crystal	symmetry	case	functional	589 nm refractive index with excitonic contributions included	experiment
monoclinic GeN2OSi	#9	on the lattice of TiSiN2O	HSE06+BSE	1.973	-
B1 AlN	-	-0.5% biaxial strain in the (111) plane	HSE06+BSE	2.371	unstrained AlN (phase not stated): refractive index 2.2 (visible light)
alpha-N4Si3	-	+4.5% biaxial strain in the (11-20) plane, other dimensions held	HSE06+BSE	2.142	unstrained N4Si3 (α, P31c): refractive index 2.1 (single crystal)
tetragonal Cd2Cl2F4InTl	#107	at 1 GPa	G0W0+BSE	1.891	-
sinoite (N2OSi2)	-	+1.6% biaxial strain in the (100) plane, other dimensions held	G0W0+BSE	1.851	unstrained N2OSi2 (sinoite, Cmc21): refractive index 1.74 (at 589 nm, least principal value)
hexagonal BaO	#186	-	HSE06+BSE	2.074	BaO (rock-salt, Fm-3m): refractive index 1.98 (at 589 nm)
monoclinic Cl2HgO2Pb2	#12	-	HSE06+BSE	2.442	-
orthorhombic AgCsMgS2	#67	-	HSE06+BSE	2.309	-
rhombohedral MgO2Zn	#160	at 5 GPa	HSE06+BSE	1.988	-
MgGa2GeN4	I-42m	on the lattice of MgAl2GeN4	HSE06+BSE	2.292	-
orthorhombic HfO8Sn3	#71	-	HSE06+BSE	2.035	-
orthorhombic Al2B3N5	#44	+2% biaxial strain in the (001) plane	HSE06+BSE	2.197	-
tetragonal Al3GaN4	#115	+2% biaxial strain in the (100) plane	G0W0+BSE	2.269	-
trigonal Mg2O3Zn	#156	at 12 GPa	HSE06+BSE	1.838	-
cubic BN	-	-1.2% uniaxial strain along [001]	HSE06+BSE	2.251	unstrained BN (F-43m): refractive index 2.1 (300 K, infrared)
tetragonal MgO4Zn3	#115	-	G0W0+BSE	1.944	-